Calculated properties

compound, space group, functional, result, experiment
Pd3Se2, "R32, #155", DFT (LDA), calculated band gap E_g 0.00 eV, -
CuPtHfSi2, "I-4m2, #119", rev-vdW-DF2, calculated band gap E_g 0.00 eV, -
CrB-type CaSi, -, DFT (PBEsol), electrical resistivity at 300 K 31.8 μΩ·cm, "resistivity 282 μΩ cm (polycrystal, 273 K)"
Nb3MoCN2, Immm, r²SCAN+rVV10, density of states N(E) averaged over approximately E_F ± 0.2 eV 0.368 states/eV per atom, -